Calculated properties

KLaSiSe4 [P21] by DFT-r2SCAN -> volume 30 Å³ per atom
tetragonal CaMg4Sn2 [P42/mnm, No. 136] by DFT-r2SCAN -> volume 25 Å³ per atom
tetragonal Mo40B24S [P422, No. 89], no spin by DFT-r2SCAN -> volume 12 Å³ per atom
jadeite (NaAlSi2O6) [C2/c, No. 15] by r2SCAN+rVV10 -> volume 10 Å³ per atom [measured: volume 10.03 Å³/atom (157 K, diffraction)]
orthorhombic NaTiO(BO3) [Pnma, No. 62] by DFT-r2SCAN -> volume 11 Å³ per atom
trigonal Nd [P-3m1, No. 164], no spin by DFT-r2SCAN -> volume 36 Å³ per atom [measured: Nd (P63/mmc): volume 34.18 Å³/atom (diffraction)]
Dy12Ge5S28 [P1] by r2SCAN+rVV10 -> volume 21 Å³ per atom
Fe5Ga2Si [C2/m] by DFT-r2SCAN -> volume 12 Å³ per atom